Benchmark for vacancy-ordered double perovskite Cs2WCl6 (Fm-3m)

Formation energy: calculated: PW91 -1.449 eV/atom; r²SCAN+U -1.711 eV/atom; SevenNet-l3i5 (machine-learned potential) -1.467 eV/atom; PET-MAD-S 1.6 (machine-learned potential) -1.626 eV/atom; r²SCAN+rVV10 -1.777 eV/atom; PBEsol -1.448 eV/atom; r²SCAN+U+rVV10 -1.737 eV/atom; PET-OMAD-S (machine-learned potential) -1.43 eV/atom; PBE -1.402 eV/atom; MACE-MPA-0 (machine-learned potential) -1.558 eV/atom; r2SCAN -1.618 eV/atom | lab: -1446 kJ/mol, or -1.665 eV/atom (formation enthalpy, 298 K, combustion calorimetry)
Lattice constant a: calculated: PBE 10.55 Å; PBEsol 10.13 Å; r2SCAN 10.29 Å | lab: 10.245 Å (293 K, diffraction); 10.326 Å (synchrotron powder X-ray diffraction)
Highest zone-center phonon (calculated without LO-TO splitting): calculated: PBEsol 341.3 cm⁻¹; r²SCAN+U+rVV10 335 cm⁻¹ | lab: 345 cm⁻¹ (powder, Raman)
Volume: calculated: MACE-MPA-0 (machine-learned potential) 33.8 Å³/atom; SevenNet-l3i5 (machine-learned potential) 32.9 Å³/atom; PBE 32.63 Å³/atom; revPBE 37.51 Å³/atom; PET-OMat-S (machine-learned potential) 33.09 Å³/atom; r2SCAN 30.3 Å³/atom; r²SCAN+rVV10 29.31 Å³/atom; PBEsol 28.81 Å³/atom; r²SCAN+U+rVV10 29.53 Å³/atom; r²SCAN+U 31.32 Å³/atom; PET-MAD-S 1.6 (machine-learned potential) 29.81 Å³/atom; LDA 25.24 Å³/atom; PW91 32.54 Å³/atom; PET-OMAD-S (machine-learned potential) 28.77 Å³/atom | lab: 29.87 Å³/atom (293 K, diffraction)